Simulation summary

Task: estimate the r2SCAN+rVV10, corrected for spin-orbit coupling result for livingstonite HgSb4S8.
Answer: energy of formation -0.29 eV per atom

Task: estimate the HSEsol result for double perovskite Ba2EuSbO6.
Answer: energy of formation -2.66 eV per atom

Q: What does BLYP give for KIn(TeO3)2 in Pnma, #62?
A: The energy of formation is -1.33 eV per atom.

Task: estimate the vdW-DF2 result for K3Ta2AsS11 in Cc.
Answer: energy of formation -0.96 eV per atom

Q: What does PBE give for Heusler Pd2ZrSn?
A: The energy of formation is -0.73 eV per atom.

Task: estimate the B3LYP result for HgCr2S4 (mercury chromium sulfide) in Fd-3m, #227.
Answer: energy of formation -0.82 eV per atom

Task: estimate the r2SCAN result for Na2Ga2GeS6 in Fdd2, #43.
Answer: energy of formation -0.97 eV per atom

Task: estimate the optB86b-vdW result for Ba2SmInTe5 (barium samarium indium telluride) in Cmc2_1, #36.
Answer: energy of formation -1.35 eV per atom

When ZrCl4 (P2/c) is measured, the formation enthalpy is -980.52 kJ/mol (polycrystal, 298.15 K, chlorination calorimetry).
Q: What does PET-OMATPES (a learned potential that was trained on r2SCAN), at its own relaxed structure and not DFT's give for ZrCl4 (zirconium tetrachloride) in P2/c, #13?
A: The energy of formation is -2.09 eV per atom.

Task: estimate the rVV10 result for the Ho-Au compound HoAu3 in Pmmn, #59.
Answer: energy of formation -0.74 eV per atom

Task: estimate the r2SCAN result for stannite-type copper cobalt tin sulfide.
Answer: energy of formation -0.47 eV per atom

Experiment gives K2WO4 (C2/m) a formation enthalpy of -1581 kJ/mol.
Q: What does HSE06, corrected for spin-orbit coupling give for K2WO4 in C2/m?
A: The energy of formation is -2.19 eV per atom.

As measured, SrCl2 (Fm-3m) has a formation enthalpy of -828 kJ/mol (standard enthalpy, from Born-Haber cycle data).
Task: estimate the vdW-DF2 result for fluorite-type strontium chloride in Fm-3m, #225.
Answer: energy of formation -2.86 eV per atom

Experimentally, PtSi (Pnma) has a formation enthalpy of -120 kJ/mol (298.15 K).
Task: estimate the HSEsol result for orthorhombic platinum silicide in Pnma, #62.
Answer: energy of formation -0.82 eV per atom

Task: estimate the r2SCANh result for the Nb-Ir compound Nb3Ir in Pm-3n, #223.
Answer: energy of formation -0.55 eV per atom

Q: What does vdW-DF2 give for α-K2Hg3Sn2S8?
A: The energy of formation is -0.53 eV per atom.

Task: estimate the rVV10 result for Ca5(BO3)3F in Cm, #8.
Answer: energy of formation -3.19 eV per atom

In the lab, BeAlSiO4(OH) (P21/c) shows a formation enthalpy of -2533 kJ/mol (euclase, 298 K).
Task: estimate the PBE+D3 result for BeAlSiO4(OH) in P21/c.
Answer: energy of formation -2.60 eV per atom

Experiment gives CsOH (Cmcm) a formation enthalpy of -97.72 kcal/mol, or -1.413 eV/atom (298 K).
Task: estimate the r2SCAN result for CsOH in Cmc21.
Answer: energy of formation -1.41 eV per atom

Q: What does optB86b-vdW give for La2Ti2O7 (lanthanum dititanate) in P2_1, #4?
A: The energy of formation is -3.56 eV per atom.

In the lab, Cs2CrO4 (Pnma) shows a formation enthalpy of -341.57 kcal/mol (298 K).
Task: estimate the r2SCAN result for Cs2CrO4 (cesium chromate) in Pnma, #62.
Answer: energy of formation -2.17 eV per atom

Q: What does RPBE give for CeOs4P12 in Im-3?
A: The energy of formation is -0.59 eV per atom.

When Ni2TiSn (Fm-3m) is measured, the formation enthalpy is -0.485 eV/atom (298 K, direct reaction calorimetry).
Q: What does HSE06 give for full-Heusler Ni2TiSn?
A: The energy of formation is -0.50 eV per atom.

Measurements on CdSnAs2 (I-42d) find a formation enthalpy of -60.7 kJ/mol.
Q: What does HSE06+D3 give for chalcopyrite cadmium tin arsenide?
A: The energy of formation is -0.13 eV per atom.